Computed values

When the magnesium zinc oxide MgZn2O3 (space group P3m1) is calculated with GLLB-SC, the CBM effective mass is 0.34 m_0.

We ran r2SCAN+D3(BJ) on Bi2STe2 (space group Cm) and found that its avg. 1NN shell distance (Bi site) is 2.954 Å.

When cubic perovskite strontium titanate (biaxial ε∥ = +1%, (001) plane) is calculated with r2SCANh, the calculated smallest valence-to-conduction band gap at the same k-point is 3.260 eV. Experimentally, unstrained SrTiO3 (Pm-3m) has a smallest direct gap of 3.85 eV (spectroscopic ellipsometry at room temperature).

We ran GGA-PBE on a sheet of WTe2 (+1.6% uniaxial strain in its plane, at right angles to a shortest lattice vector, other dimensions held) and found that its strain energy is 2.569 meV per atom and its σ2D (uniaxial, tensile positive) is 1.358 N/m.

We ran GGA-PBE on La2Cu2Ag intermetallic (space group P4/mbm) (constrained to the La2Cu2In lattice) and found that its average nearest-neighbor distance is 2.872 Å and its mean bond length between the Ag site and its 12 nearest neighbours is 3.401 Å.

When Mg2SnSiO6 (space group R3) (biaxial ε∥ = +3%, (0001) plane) is calculated with GGA-PBE, the strain energy is 22.53 meV per atom and the direction-averaged in-plane stress σip (positive for tension) is 11.54 GPa.

We ran PW91 on lanarkite (Pb2SO5) (biaxial ε∥ = -1%, (001) plane) and found that its calculated smallest valence-to-conduction band gap at the same k-point is 3.305 eV.

We ran vdW-DF2 on SrCaScTcO6 (space group F-43m) and found that its N(E) within ~0.2 eV of EF is 0.517 states/eV per atom.

When KNi2In9 intermetallic (space group P6/mmm) (biaxial ε∥ = +1%, (11-20) plane) is calculated with GGA-PBEsol, the lattice strain Δd/d0 of the (11-20) planes is -0.778 %.

When D022 VPd3 (biaxial ε∥ = -1.2%, (001) plane) is calculated with MEAM (force field), the strain energy is 1.607 meV per atom and the direction-averaged in-plane stress σip (positive for tension) is -1.490 GPa.

We ran r²SCAN on Ge4SiC3 (space group Pmm2) and found that its N(E) within ~0.2 eV of EF is 0.115 states/eV per atom.

When PdSe2 (space group Pa-3) (-1.5% biaxial strain in the (110) plane) is calculated with r²SCAN, the N(E) within ~0.4 eV of EF is 0.554 states/eV per atom, the strain energy is 3.162 meV per atom and the direction-averaged in-plane stress σip (positive for tension) is -1.605 GPa.

When HfIr2 intermetallic (space group Fd-3m) is calculated with PET-OMat-S (machine-learned potential), the V/N is 16.9 A^3/atom.

When the magnesium titanium oxide Mg2Ti3O8 (space group P63mc) (uniaxial strain ∥ [0001]: +0.75%) is calculated with GGA-PBEsol, the strain energy is 0.247 meV per atom and the tension-positive uniaxial stress is 1.048 GPa.

When Sn2GeSi3N8 (space group Pm) (-1% biaxial strain in the (010) plane) is calculated with GGA-PBE, the V/N is 12.6 A^3/atom.

When the magnesium iron selenide MgFe3Se4 (space group P-4m2) (spin-restricted) is calculated with LDA, the calculated bandgap is 0.00 eV.

We ran PBE+D3(BJ) on HfSSe (space group Pm) (biaxial ε∥ = -1.5%, (001) plane) and found that its longest Se bond length in the first coordination shell is 2.662 Å and its lattice strain Δd/d0 of the (001) planes is 0.561 %.

We ran RPBE on BaO2 (barium peroxide) (space group Pnma) (4.5 GPa) and found that its calculated bandgap is 3.81 eV.

When the tantalum tin platinum sulfide TaSnPtS6 (space group P3m1) (under uniaxial strain of -3% in the [1-100] direction, other dimensions fixed) is calculated with PBEsol+SOC, the N(E) within ~0.2 eV of EF is 0.218 states/eV per atom.

When a sheet of MoSTe (+2% uniaxial strain along a shortest lattice vector, other dimensions held) is calculated with PBEsol+D3(BJ) (remark: doubtful), the valence band maximum below the vacuum level is 5.92 eV.

When SiO2 (silica) (space group Ima2) (under uniaxial strain of +1.5% in the [100] direction, other dimensions fixed) is calculated with GGA-PBEsol, the average nearest-neighbor distance is 1.617 Å, the shortest O–neighbor distance in the first coordination shell is 1.612 Å and the longest O bond length in the first coordination shell is 1.627 Å.

When SnMoS2Se2 (space group Cm) is calculated with PET-OMat-S (machine-learned potential) (remark: doubtful: it includes the strain energy of another functional's geometry), the formation energy is -0.28 eV atom⁻¹.

We ran GGA-PBEsol on Ti2TaWAl8 (space group Imm2) (-0.75% uniaxial strain along [100]) and found that its longest Ta bond length in the first coordination shell is 3.078 Å and its mean strain normal to the load axis is 0.230 %.

We ran MACE-MPA-0 (machine-learned potential) on CoNiCuAl3 intermetallic (space group Pm) (biaxial ε∥ = -0.75%, (010) plane) and found that its V/N is 12.1 A^3/atom.